Cs2PoBrCl5 (I4mm, No. 107) was studied in DFT (PBEsol), where its lowest optical phonon frequency at Γ (imaginary shown as negative) equals 27.80 cm⁻¹, its ⟨ε_∞⟩ equals 3.402, its zero-frequency electronic refractive index (directional average) equals 1.845 and its extraordinary minus ordinary refractive index equals 0.041.
Cd5OS4 (I-4m2, No. 119) was studied in r2SCAN meta-GGA, where its harmonic mean of the directional hole effective masses equals 0.358 m_e.
AgNa2Cl3 (Immm, No. 71) was studied in HSE06 hybrid DFT, where its theoretical energy gap equals 4.0 eV.
Al3InSb2P2 (P3m1, No. 156) was studied in DFT (PBEsol) (remark: without LO-TO splitting), where its top zone-centre optical mode equals 429 cm⁻¹.
Within HISS, Cd5MgS2Te4 (P3m1, No. 156) (at 6 GPa) (remark: without LO-TO splitting) is found to have a top zone-centre optical mode of 418 cm⁻¹.
Within DFT (PBEsol), SrSe (P6_3/mmc, No. 194) is found to have an atomic volume of 30 Å3/atom. In experiments on SrSe (Fm-3m), the volume is 30.23 Å³/atom (diffraction).
ZnAuY4 (P4/mmm, No. 123) was studied in DFT (PBEsol) (remark: without LO-TO splitting), where its top zone-centre optical mode equals 145 cm⁻¹.
Within DD-PBE0, InSBr (C2/m, No. 12) is found to have a theoretical energy gap of 3.6 eV.
Within PBE0, SnZr3O8 (P-43m, No. 215) is found to have a theoretical minimum vertical band gap of 6.592 eV.
Ba2BiSbO6 (R-3) (+2% biaxial strain in the (0001) plane, other dimensions held) was studied in DFT (PBEsol), where its strain energy per atom equals 11.24 meV per atom and its average in-plane stress (tensile positive) equals 5.506 GPa.
Within mBEEF, Cu2ZnSiSe2Te2 (C2) is found to have an electron effective mass m* of 0.12 m_e.
Within r2SCAN meta-GGA, KBrF2 (R-3m) is found to have an electron effective mass m* of 1.08 m_e.
NbS2 (P4_2/mnm, No. 136) (at 2.5 GPa) was studied in SevenNet-0 (machine-learned potential), where its atomic volume equals 20 Å3/atom.
Within DFT (PBEsol), AlBNP (P3m1) (-1% uniaxial strain along [1-100]) is found to have a lowest optical phonon frequency at Γ (imaginary shown as negative) of 177.5 cm⁻¹, an average κ_L at 300 K of 201.4 W/mK, a κ_L perpendicular to c at 300 K of 239.9 W/mK, a c-axis lattice thermal conductivity at 300 K of 124.4 W/mK and a mean phonon thermal conductivity κ_ph at 300 K, excluding phonon-isotope scattering of 205.9 W/mK.
Within DFT (PBEsol), Ag2HgSnS2Se2 (Fmm2) is found to have an atomic volume of 26 Å3/atom.
Within PET-OMAD-S (machine-learned potential), Al6CuAg (Fm-3m, No. 225) is found to have an atomic volume of 15 Å3/atom.
Within EAM (force field), AgCu8 (I4/mmm, No. 139) is found to have a bulk modulus B of 115 GPa.
AgPt2Sc (P4/mmm, No. 123) was studied in HSE06 hybrid DFT, where its E_form equals -0.9 eV per atom.
ordered In0.5Al0.5S (C2/c, No. 15) was studied in SG4, where its theoretical minimum vertical band gap equals 0.629 eV.
Within DFT-LDA, Al4Pt3Co (R3, No. 146) (at 4.5 GPa) is found to have a density of states within about 0.2 eV of the Fermi energy of 0.593 states/eV per atom.
MgCd2SeTe2 (Cm) (at 4 GPa) was studied in GW (G0W0 from r2SCAN), where its theoretical energy gap equals 2.5 eV.
Ni3Ca2 (P-3m1, No. 164) was studied in OFR2, where its atomic volume equals 22 Å3/atom.
Within DFT (PBEsol), Ni2AuIn2 (P3m1) is found to have a lowest optical phonon frequency at Γ (imaginary shown as negative) of 87.41 cm⁻¹, a ρ_ph(300 K) in the ab plane of 7.761 μΩ·cm, a 300 K lattice-scattering resistivity along c of 19.50 μΩ·cm, a λ_e-ph of 0.278 and an electron mean free path (EMFP) at 300 K of 11.09 nm.
Within MS-B86bl, Ga6P5Sb (P3m1, No. 156) is found to have an atomic volume of 22 Å3/atom.
Hg3Zn2STe4 (Cm, No. 8) was studied in r2SCAN+D3(BJ)-ATM, where its E_form equals -0.3 eV per atom.
Within DFT-LDA, Pb2Cd2AsP2Sb (C2, No. 5) is found to have an atomic volume of 29 Å3/atom.
Ru4ZrMg (F-43m, No. 216) (+1% biaxial strain in the (001) plane) was studied in r2SCAN meta-GGA, where its density of states within about 0.2 eV of the Fermi energy equals 1.069 states/eV per atom, its strain energy per atom equals 1.246 meV per atom and its average in-plane stress (tensile positive) equals 1.283 GPa.
ZnCdMgTe3 (P6_3mc, No. 186) was studied in DFT (PBEsol), where its harmonic mean of the directional hole effective masses equals 0.261 m_e, its G_VRH equals 14.63 GPa, its polycrystalline Young's modulus (Hill) equals 39.25 GPa, its C11 equals 61.46 GPa and its C12 equals 32.60 GPa.
MgCdZn3Se5 (R3m) was studied in DFT (PBEsol), where its Θ_D (elastic) equals 238.2 K.
O1-NiO2 (P-3m1) (+1.6% uniaxial strain along [1-100]) was studied in HSE06+D3, where its theoretical minimum vertical band gap equals 2.744 eV, its strain energy per atom equals 2.888 meV per atom and its tension-positive uniaxial stress equals 5.836 GPa.
Nb2W2GeSi7 (P4mm, No. 99) was studied in r2SCAN+D3(BJ)-ATM, where its density of states within about 0.4 eV of the Fermi energy equals 0.232 states/eV per atom.
GaInSSe2 (Cc, No. 9) was studied in r2SCAN meta-GGA, where its ε(0) equals 11.